According to DFT (LDA), a nanosheet of Sn₂Ge₂P₂IBr (remark: doubtful) has an ionization energy of 5.68 eV.
At the DFT-PBE level, neutral Ag_Cu in tetragonal CuAg₂Mo₂ (I4mm) (25-atom supercell) shows a density of states within about 0.4 eV of the Fermi level of 0.750 states/eV per atom.
At the rigid-ion Morse (force field) level, MgZnSiO4 (Imma) shows a bulk modulus of 189 GPa.
As measured, WMoS2Se2 (alloy, P63/mmc) has an optical gap of 1.74 eV (nanostructure, UV-Vis absorbance). According to DFT (LDA), WMoS2Se2 (P-6m2) has a calculated widest gap near the Fermi level of 0.789 eV and a calculated gap between filled and empty levels of 0.789 eV.
At the DFT-PBE level, the (10-10) surface of HfZr2N3 (P-3m1) (5.5 Å film) (remark: doubtful: it includes the strain energy of another functional's geometry) shows a surface energy of 2.63 J/m2.
According to rSCAN, S_N (site 1 of 4) in rhombohedral Ti₃Hf₂CN₄ (R3m) (S doping level: 25%) has a density of states within about 0.4 eV of the Fermi level of 0.373 states/eV per atom.
According to DFT-PBE, a (110) surface slab of GaP (gallium phosphide) (thickness: approx. 10 Å) has a calculated smallest direct gap of 1.688 eV.
At the vdW-DF-C09 level, a (111) film of LiAu3 (about 9 Å thick) (remark: doubtful) shows a density of states within about 0.2 eV of the Fermi level of 0.308 states/eV per atom.